Computed values

DFT-r2SCAN gives BiO2 (space group C2/c) (+3% biaxial strain in the (001) plane, other dimensions held) a m<sub>e</sub>* of 0.85 m_0.
GLLB-SC gives BaSiS3 (space group C2/m) (on the lattice of BaSiSe3) a m<sub>e</sub>* of 0.80 m_0.
MACE-MPA-0+D3(BJ) (machine-learned potential) gives β-Ge<sub>3</sub>N<sub>4</sub> (space group P6<sub>3</sub>/m) (under biaxial strain of +3% in the (11-20) plane) an atomic volume of 12.8 Å3/atom.
EV93 gives tetragonal Ga<sub>2</sub>S<sub>2</sub>Te (space group I4<sub>1</sub>md) (under biaxial strain of -2% in the (110) plane) (remark: doubtful) a m<sub>e</sub>* of 0.49 m_0.
HSE06+D3(BJ) gives triclinic C<sub>22</sub>H<sub>32</sub>Se<sub>4</sub> (space group P-1) a m<sub>e</sub>* of 4.96 m_0.
r2SCAN+D3(BJ) gives orthorhombic GeH<sub>3</sub>Cl (space group Cmc2<sub>1</sub>) (remark: doubtful) a hole eff. mass (directional harmonic avg.) of 1.425 m_0.
HSE06+D3 gives rhombohedral NbSeSH (space group R3m) (uniaxial strain ∥ [11-20]: -4.5%) an atomic volume of 15.2 Å3/atom.
DFT-r2SCAN predicts that monoclinic Ga<sub>2</sub>Se<sub>3</sub> has a smallest first-neighbour distance of gallium of 2.337 angstrom and a longest Ga bond length in the first coordination shell of 2.470 angstrom.
DFT-r2SCAN predicts that NbWMo2 (space group Fm-3m) (on the lattice of NbWCr2) has an electronic density of states near the Fermi level (within about 0.2 eV) of 0.464 states/eV per atom.
rSCAN gives rhombohedral Bi<sub>2</sub>RuFeO<sub>6</sub> (space group R-3m) a net spin moment of 0.60 μ_B/atom.
PET-OMat-S (machine-learned potential) gives cubic TiTa<sub>15</sub> (space group Pm-3m) a bulk elastic modulus of 182 GPa.
TPSS predicts that trigonal ordered Zr<sub>0.75</sub>Ti<sub>0.25</sub>Sb<sub>0.5</sub>As<sub>0.5</sub> (space group P-3m1) (P3m1 chemical order, 5% hetero-pairs) (remark: doubtful: a label or description may not fit the structure that was computed) has an electronic density of states near the Fermi level (within about 0.4 eV) of 0.380 states/eV per atom.
DFT-r2SCAN predicts that monoclinic MgV<sub>5</sub>O<sub>12</sub> (space group C2) has a ΔE<sub>f</sub> of -2.63 eV per atom.
rev-vdW-DF2 predicts that monoclinic CoPdNi<sub>2</sub>Si<sub>4</sub> (space group Pm) ((001) biaxial strain, ε<sub>∥</sub> = +3%, ε<sub>⊥</sub> = 0) has an electronic density of states near the Fermi level (within about 0.2 eV) of 0.287 states/eV per atom.
HLE17 gives orthorhombic YRuPd (space group Imma) an electronic density of states near the Fermi level (within about 0.2 eV) of 0.692 states/eV per atom.
rVV10 predicts that orthorhombic CBr<sub>4</sub>N<sub>2</sub>S<sub>3</sub> (space group Pna2<sub>1</sub>) (remark: doubtful) has a m<sub>e</sub>* of 5.68 m_0.
DFT-r2SCAN predicts that Ti2NbWC3 (space group Cm) (+1.2% biaxial strain in the (001) plane) has an atomic volume of 11.9 Å3/atom.
TASK gives hexagonal AsF<sub>3</sub> (space group P6<sub>3</sub>/mmc) a hole eff. mass (directional harmonic avg.) of 1.343 m_0.
DFT-r2SCAN predicts that Ga7As6Sb (space group R3m) (on the lattice of Ga7P6Sb) has an average nearest-neighbour interatomic distance of 2.387 angstrom and a mean As-site bond distance (CN = 4) of 2.388 angstrom.
r2SCAN+rVV10 predicts that monoclinic SiC<sub>2</sub>O<sub>4</sub> (space group C2/c) has a D<sub>calc</sub> of 2.180 g/cm³, an average nearest-neighbour interatomic distance of 1.336 angstrom, a cell length a of 10.59 angstrom, a b of 4.857 angstrom, a c of 8.584 angstrom and a ∠(a, c) of the conventional cell of 126.8 deg.
DFT-r2SCAN predicts that monoclinic PbHg<sub>2</sub>ZnSe<sub>4</sub> (space group Pm) has a D<sub>calc</sub> of 6.891 g/cm³, an average nearest-neighbour interatomic distance of 2.580 angstrom, a cell length a of 6.966 angstrom, a b of 4.249 angstrom, a c of 8.081 angstrom and a ∠(a, c) of the conventional cell of 94.45 deg.
DFT (LDA) predicts that hexagonal CuSn (space group P6/mmm) has an atomic volume of 18.2 Å3/atom. Measurements on CuSn (P63/mmc) find a volume of 19.33 Å³/atom (diffraction).
DFT-HSE06 gives orthorhombic Hf<sub>2</sub>VMoN<sub>2</sub> (space group Amm2) a ΔE<sub>f</sub> of -0.93 eV per atom.
DFT-PBEsol gives rhombohedral Ta<sub>5</sub>CN<sub>4</sub> (space group R-3m) (at 1.5 gigapascals) an electronic density of states near the Fermi level (within about 0.2 eV) of 0.371 states/eV per atom.